Calculated properties

| Crystal | Symmetry | Case | Theory | Result | expt. |
|---|---|---|---|---|---|
| alpha-magnesium hydride | No. 136 | - | PET-OMAD-S (machine-learned potential) | B0 53 GPa | bulk modulus 45 GPa (TiO2 type) |
| rock-salt lithium bromide | - | under an applied pressure of 5 GPa | DFT-PBEsol | Poisson's ratio (Hill) 0.253; aggregate compressional wave velocity VP 4.620 km s⁻¹; shear sound speed (polycrystalline) 2.657 km s⁻¹; elastic-constant Debye temperature TD 339.2 K | LiBr (Fm-3m) at ambient pressure: Poisson's ratio 0.267 (single crystal, 300 K), longitudinal speed of sound 3.62 km/s (298 K), transverse speed of sound 2.07 km/s (at 298 K), Debye temperature 245 K |